hexagonal InGaO3 [P63/mmc] by LDA → volume 11.2 Å³ per atom; vs observed: volume = 11.42 Å³/atom (diffraction)
PtPdSi<sub>2</sub> [Pmn2<sub>1</sub>] by r2SCAN → volume 14.9 Å³ per atom
Ta<sub>4</sub>Mg<sub>9</sub>Li<sub>10</sub>O<sub>24</sub> [P1] by r2SCAN → volume 9.4 Å³ per atom
Bi<sub>2</sub>Ba<sub>3</sub>O<sub>8</sub> [C2/c], spin-unpolarized by r2SCAN → volume 18.5 Å³ per atom
Ta19O20 [Cmmm] by r2SCAN → volume 12.4 Å³ per atom
KSc5S6 [P-3m1] by r2SCAN → volume 19.3 Å³ per atom
Y2(CN2)3 [R-3c] by HSE06 → volume 16.2 Å³ per atom
Cs4Co2VReN7 [P-1] by r2SCAN → volume 20.3 Å³ per atom
Ni<sub>8</sub>OSe<sub>15</sub> [P1] by r2SCAN → volume 18.2 Å³ per atom
Ag<sub>3</sub>Pd [I4/mmm] by r2SCAN → volume 16.6 Å³ per atom
AlCo<sub>2</sub>B<sub>2</sub> [Cmmm] by r2SCAN → volume 8.8 Å³ per atom
W2Pt2C [P63/mmc] by r2SCAN → volume 13.5 Å³ per atom
AlSc<sub>7</sub> [P-3m1] by r2SCAN → volume 23.3 Å³ per atom
ordered PbZr<sub>0.75</sub>Ti<sub>0.25</sub>O<sub>3</sub> [I4mm] by HSE06 → volume 14.2 Å³ per atom
Cu<sub>2</sub>Mg<sub>2</sub>S<sub>3</sub>O<sub>12</sub> [Pbcn] by r2SCAN → volume 12.3 Å³ per atom
Pd4Cu5Au11 [C2/m] by r2SCAN → volume 15.6 Å³ per atom
LiRh7O12 [R3] by r2SCAN → volume 10.4 Å³ per atom
AcCu2P2 [Pnma], no spin by r2SCAN → volume 18.5 Å³ per atom
SbB<sub>3</sub>O<sub>6</sub> [P2<sub>1</sub>3] by r2SCAN → volume 39.9 Å³ per atom
AcB<sub>2</sub>C [R-3m] by r2SCAN → volume 14.1 Å³ per atom
Pt<sub>9</sub>Ca<sub>3</sub>K<sub>2</sub>P<sub>7</sub> [P-6] by r2SCAN+rVV10 → volume 17.1 Å³ per atom
BiCsO<sub>3</sub> [P6<sub>3</sub>/mmc] by r2SCAN → volume 21.9 Å³ per atom
Co<sub>2</sub>GdAsN [Cmcm] by r2SCAN → volume 13.5 Å³ per atom
CoVB<sub>2</sub>O<sub>6</sub> [R-3] by r2SCAN → volume 8.8 Å³ per atom